Calculated properties

We ran GGA-PBEsol on Si2GeSn [P3m1] and found that its electronic density of states near the Fermi level (within about 0.2 eV) is 0.221 states/eV per atom.
When Ni2AgSn [Fm-3m, cubic] (+3% strain applied along the [111] axis) is calculated with GGA-PBEsol, the electronic density of states near the Fermi level (within about 0.2 eV) is 0.556 states/eV per atom, the Fermi velocity averaged over the Fermi surface is 6.205 10⁵ m/s, the strain energy is 6.832 meV/atom and the axial stress under uniaxial loading (tensile positive) is 4.869 GPa.
When TaNb2P3 [Fdd2, orthorhombic] (-0.75% isotropic strain within the (001) plane) is calculated with GGA-PBEsol, the strain energy is 2.180 meV/atom and the avg. in-plane stress (+ = tension) is -3.016 GPa.
We ran GGA-PBEsol on rutile tin dioxide (+1% isotropic strain within the (110) plane) and found that its strain energy is 3.574 meV/atom and its avg. in-plane stress (+ = tension) is 4.899 GPa.
When La2PdNiGa4 [Amm2] (+1% uniaxial strain along [010], other dimensions held) is calculated with GGA-PBEsol, the mean nearest-neighbour (NN) spacing is 2.635 Å, the minimum distance from La to its nearest neighbors is 3.207 Å and the maximum first-shell bond length around lanthanum is 3.424 Å.
When Pb2FeN2 [I4/mmm] is calculated with GGA-PBEsol, the average volume per atom is 16.8 A^3/atom.
We ran GGA-PBEsol on Ga2PAs [P-4m2, tetragonal] ((100) in-plane biaxial strain of +1%, no out-of-plane cell relaxation) (remark: doubtful) and found that its ε∞ (isotropic average) is 12.40 and its n∞ (orientational average) is 3.521.
When PbSnTe2 [P4/mmm, tetragonal] (-0.75% strain applied along the [100] axis) is calculated with vdW-DF, the average volume per atom is 37.0 A^3/atom.
We ran r²SCAN on Sc2AlAs3 [P-6m2] (remark: doubtful: it includes the strain energy of another functional's geometry) and found that its ΔEf is -1.01 eV atom⁻¹.
When a sheet of BaSn3O4 is calculated with HSE06@PBE, the calculated band gap is 2.55 eV.
When ZrPdS4 [P2/m, monoclinic] (-1.2% isotropic strain within the (100) plane) is calculated with B3LYP, the calculated Eg^dir is 1.708 eV.
When Ru2IrNi [P2/m] (at 5 GPa) is calculated with GGA-PBE, the average volume per atom is 13.1 A^3/atom.
We ran GGA-PBEsol on CdZn3O4 [Cm, monoclinic] (+2% isotropic strain within the (100) plane) and found that its maximum first-shell bond length around cadmium is 2.215 Å and its εzz (z normal to the (100) plane) is -2.287 %.
We ran LDA on Li3AgAuF5 [Imm2] (remark: doubtful) and found that its electronic density of states near the Fermi level (within about 0.2 eV) is 0.217 states/eV per atom.
We ran r²SCAN on Co2Al6B4O17 [Cm, monoclinic] and found that its maximum site-projected spin moment is 2.660 μB.
Measurements on Ba2Ni7F18 (P-1) find a = 6.937, b = 7.229, c = 7.456 Å (diffraction, on the paper's own axes). When Ba2Ni7F18 [P-1, triclinic] is calculated with PBE+U, the length of lattice vector a is 6.996 Å, the b lattice parameter is 7.305 Å and the cell parameter along the c axis is 7.537 Å.
We ran SevenNet-0 (machine-learned potential) on MgZnO2 [P3m1, trigonal] (+1.5% isotropic strain within the (0001) plane) and found that its average volume per atom is 12.5 A^3/atom.
We ran LDA on V3FeSi4 [R3, rhombohedral] (remark: doubtful: it includes the strain energy of another functional's geometry) and found that its ΔEf is -0.51 eV atom⁻¹.
When La2O2Te (lanthanum oxytelluride) [I4/mmm, tetragonal] (+2% isotropic strain within the (001) plane) is calculated with GGA-PBE, the minimum optical phonon frequency ω_min at the Γ point (imaginary modes negative) is 58.31 cm^-1 and the ε∞ (isotropic average) is 7.011.
Measurements on CuRh2O4 (I41/amd) find an ordered moment of 0.56 μB (for Cu, reduced by quantum fluctuations, at 4 K, by neutron diffraction, on a powder). We ran GGA-PBEsol on cubic spinel CuRh2O4 (+1.5% strain applied along the [110] axis) and found that its maximum site-projected spin moment is 0.225 μB and its strain energy is 0.582 meV/atom.
We ran LDA on O3-sodium chromite [R-3m, rhombohedral] (remark: not the ground state) and found that its average volume per atom is 9.7 A^3/atom.
When a two-dimensional (2D) nanosheet of Sb2Se3 (antimony selenide) (-1% equibiaxial in-plane strain) is calculated with MS2, the calculated band gap is 0.93 eV.
When Sn4S5Se3 [P3m1, trigonal] is calculated with optB88-vdW, the electronic density of states near the Fermi level (within about 0.4 eV) is 0.404 states/eV per atom.
When In2Si2O7 (C2/m) at ambient pressure is measured, the volume is 11.89 Å³/atom (300 K, diffraction). When thortveitite-type indium disilicate (pressurized to 6 GPa) is calculated with PET-OMat-S (machine-learned potential), the average volume per atom is 12.0 A^3/atom.